rev-vdW-DF2 predicts that Sb substituting for Si (next to 5 Si, 4 V and 1 W) in VW2MoSi8 (P4/mmm) (1 in 32) (remark: doubtful: it includes the strain energy of another functional's geometry) has a substitutional energy of 2.0 eV.
PET-OMat-S (machine-learned potential) gives Ga2SeTe2 (Cm) a Hill shear modulus of 15.77 GPa, a Hill-averaged Young's modulus of 37.86 GPa, a Poisson's ratio νH in the Hill approximation of 0.201, a longitudinal sound speed in the polycrystalline material of 2.889 km/s, a transverse sound velocity vt of the polycrystalline aggregate of 1.768 km/s and a Debye temperature from elastic constants of 184.7 K.
In the lab, GaAl2N3 (alloy, P63mc) shows a band gap of 4.87 eV (film, optical transmittance and reflectance). evGW@r2SCAN gives GaAl2N3 (Cc) a computed E_gap of 5.1 eV.
WC gives a (001) slab of Hf4TiN4 (I4/m) (4.5-Å-thick slab) (remark: doubtful: it includes the strain energy of another functional's geometry) a surface formation energy of 1.9 J/m^2.
HSE06 hybrid DFT predicts that a (010) slab of Sr2FeNbO6 (P2_1/c) (8.3-Å-thick slab) (remark: not the ground state) has an average nearest-neighbor distance ⟨dNN⟩ of 2.017 Å, a film thickness t from the outermost nuclear positions of 7.616 Å and a min. internuclear distance of 1.772 Å.
DFT (PBEsol) predicts that RuCo2Cu (P4/mmm) has a lattice parameter a of 3.632 Å and a unit-cell parameter c of 3.516 Å.
DFT-LDA gives a (010) slab of AgSn5 (Cmmm) (7.3-Å-thick slab) an electron work function of 4.1 eV.
HSE12s predicts that a (010) slab of RaS2 (C2/c) (9.6-Å-thick slab) (remark: doubtful: it includes the strain energy of another functional's geometry) has a surface formation energy of 0.6 J/m^2.
r2SCAN+SOC predicts that a (100) slab of InGa2N2As (Imm2) (3.4-Å-thick slab) has a computed minimum vertical band gap of 0.653 eV.
vdW-DF2 predicts that Na substituting for Sr in SrBi2O4 (C2/m) (1 in 4) has a net spin magnetization integrated over the cell of 1 μB and a largest single-site spin moment (m_max) of 0.400 μB.
DFT (PBEsol) predicts that a (100) slab of TiTa8 (I4/mmm) (9.8-Å-thick slab) has a D(E) averaged from about 0.2 eV below to about 0.2 eV above EF of 0.883 states/eV per atom.
rigid-ion Morse (force field) gives Ni4SnSiO8 (F-43m) a cell volume per atom of 11 A^3/atom.
mTASK predicts that a (010) slab of BeZnTe2 (Pmc2_1) (21.4-Å-thick slab) has a CBM depth below vacuum of 2.3 eV.
r2SCAN meta-GGA gives a neutral In monovacancy (V_In) (site 2 of 5) in In5AlN3As3 (Cm) (36 atoms per supercell) a maximum atomic displacement in the host lattice of 0.697 Å.
r2SCAN+SOC predicts that neutral Ta on the Mg site (Ta_Mg) in Mg2Ta2Ir3 (R-3m) (28 atoms per supercell) has a D(E) averaged from about 0.4 eV below to about 0.4 eV above EF of 0.350 states/eV per atom.
MACE-MPA-0 (machine-learned potential) predicts that MnPd4Cu4 (I4/mmm) has a B0 of 145 GPa.